| Crystal | experiment | Functional | Calculated energy gap [eV] |
|---|---|---|---|
| clausthalite (lead monoselenide) | band gap = 0.27 eV (powder, diffuse reflectance) | PBEsol | 0.17 |